Computed values

Within HSE06, a sheet of GeSb2S4 (remark: doubtful) is found to have an ionization energy of 6.09 eV.
Within PBE, NiBi2 in C2/m (biaxial ε_∥ = -2.4%, (001) plane) is found to have a volume of 23.8 Å³/atom.
Within vdW-DF-cx, Ag2PbO2 (silver plumbite) in C2/c (biaxial ε_∥ = +3%, (001) plane) is found to have an energy relative to the unstrained cell of 3.592 meV/atom and a mean in-plane stress, positive in tension of 1.125 GPa.
Mg3SbH3 in Pm-3m was studied in GLLB-SC, where its hole mass (harmonic mean over directions) equals 0.678 m_e.
Within CHGNet 0.3.0+D3(BJ) (machine-learned potential), CdI2-type stannic selenide (remark: without LO-TO splitting) is found to have a top optical phonon of 167 cm-1.
Experiment gives unstrained CdTe (F-43m) a highest zone-centre phonon of 141 cm⁻¹ (Raman scattering). sphalerite-type cadmium(II) telluride (biaxial ε_∥ = -1.5%, (001) plane) was studied in r2SCAN (remark: without LO-TO splitting), where its top optical phonon equals 142 cm-1.
Within PBE+U, CsTiV2O7 in P2/c is found to have a volume of 14.3 Å³/atom.
CsY2CAs in P4mm was studied in r2SCAN (remark: doubtful: it includes the strain energy of another functional's geometry), where its energy of formation equals -0.53 eV/atom.
Ga2CO in P3m1 (ε_[11-20] = -1.5%, uniaxial) was studied in PET-OMat-S (machine-learned potential), where its volume equals 12.7 Å³/atom.
MgCuSe2 in P3m1 was studied in r2SCAN, where its density of states at the Fermi level equals 0.594 states/eV per atom and its mean Fermi velocity equals 3.266 10⁵ m/s.
Within r2SCAN, cubic perovskite LaScO3 in Pm-3m (remark: doubtful: it includes the strain energy of another functional's geometry) is found to have an energy relative to the I4/mcm structure of 135.2 meV/atom.
Cd2ZnSe3 in P3m1 was studied in PBE, where its bulk modulus equals 48 GPa.
Hf3ZrS7Se in Cm was studied in PBE+D3(BJ), where its hole mass (harmonic mean over directions) equals 0.317 m_e.
HfTiCSi in R3m was studied in PBE+SOC, where its density of states within about 0.2 eV of the Fermi level equals 0.410 states/eV per atom and its mean Fermi velocity equals 4.656 10⁵ m/s.
A sheet of HfSSe was studied in PBE, where its computed smallest direct gap equals 1.617 eV.
InSbSTe2 in R3m was studied in LDA (remark: without LO-TO splitting), where its top optical phonon equals 217 cm-1.
In the lab, In (A6, I4/mmm) shows a shear modulus of 3.68 GPa. In the lab, In (I4/mmm) shows a Young's modulus of 10.8 GPa (in tension). In (indium metal) in Fm-3m was studied in PBE, where its density of states within about 0.2 eV of the Fermi level equals 0.485 states/eV per atom, its mean Fermi velocity equals 13.65 10⁵ m/s, its shear modulus (Hill average) equals 3.05 GPa, its Young's modulus (Hill average) equals 8.89 GPa, its elastic constant C11 equals 35.60 GPa and its elastic constant C12 equals 34.65 GPa.
Within PET-MAD-S 1.6 (machine-learned potential), HfTa2NbC4 in Cm (-2.25% biaxial strain in the (001) plane, other dimensions held) is found to have an energy relative to the unstrained cell of 24.42 meV/atom and a mean in-plane stress, positive in tension of -16.09 GPa.
Within TPSS, ScIn3O6 in Cm is found to have a hole mass (harmonic mean over directions) of 2.368 m_e.
A sheet of CrMoO6 (-0.5% biaxial strain in its plane) was studied in rSCAN (remark: doubtful), where its ionization energy equals 9.06 eV.
SrMgNi4O8 in I-4m2 (spins alternating (110) planes) was studied in PBEsol, where its density equals 4.737 g/cm³ and its mean distance to the nearest neighbour equals 1.893 Å.
Within PBE, K2AgVTe4 in Fddd (remark: doubtful) is found to have a hole mass (harmonic mean over directions) of 0.832 m_e.
PbHfS3 in Pnma was studied in PBE, where its computed band gap equals 1.52 eV.
Ga4Se3S in P3m1 (biaxial ε_∥ = +1%, (0001) plane) was studied in PBE+D3(BJ), where its hole mass (harmonic mean over directions) equals 0.229 m_e, its energy relative to the unstrained cell equals 1.491 meV/atom and its mean in-plane stress, positive in tension equals 1.117 GPa.
Within PBE, Ru3Sb in Pm-3m is found to have a density of states within about 0.2 eV of the Fermi level of 1.829 states/eV per atom, a shear modulus (Hill average) of 65.64 GPa, a Young's modulus (Hill average) of 179.4 GPa, an elastic constant C11 of 290.9 GPa, an elastic constant C12 of 191.7 GPa and an elastic constant C44 of 79.18 GPa.
MgZn2O3 in I-4m2 (biaxial ε_∥ = -2.4%, (001) plane) was studied in PBEsol, where its lattice constant a equals 3.160 Å, its lattice constant c equals 14.00 Å, its density equals 4.825 g/cm³, its mean distance to the nearest neighbour equals 1.962 Å, its shortest distance from Zn to its first shell of neighbours equals 1.965 Å and its longest distance from Zn to its first shell of neighbours equals 1.969 Å.
Within LDA, TaNbW2Se8 in Pmm2 is found to have a density of states within about 0.4 eV of the Fermi level of 0.362 states/eV per atom.
Within rigid-ion Morse (force field), BaSrZr2O6 in Pmm2 (biaxial ε_∥ = +1.5%, (001) plane) (remark: doubtful) is found to have an energy relative to the unstrained cell of 8.335 meV/atom and a mean in-plane stress, positive in tension of 5.860 GPa.
Within PBEsol, V3B4 in Immm (+1.6% biaxial strain in the (001) plane, other dimensions held) is found to have a density of states within about 0.2 eV of the Fermi level of 0.429 states/eV per atom, an energy relative to the unstrained cell of 9.154 meV/atom and a mean in-plane stress, positive in tension of 10.86 GPa.
Cs2CdS2O6 in R-3m (at the lattice parameters of Cs2CdSe2O6) was studied in PBEsol, where its mean distance to the nearest neighbour equals 1.925 Å and its mean distance from the S site to its 3 nearest neighbours equals 1.555 Å.
In experiments on unstrained NaSn2As2 (R-3m), the volume is 25.55 Å³/atom (diffraction). Within PBEsol, NaSn2As2 in R-3m (biaxial ε_∥ = +0.75%, (0001) plane) is found to have a volume of 25.7 Å³/atom.
Ga2NP in P3m1 (biaxial ε_∥ = -1.5%, (0001) plane) was studied in SevenNet-l3i5 (machine-learned potential), where its volume equals 15.9 Å³/atom.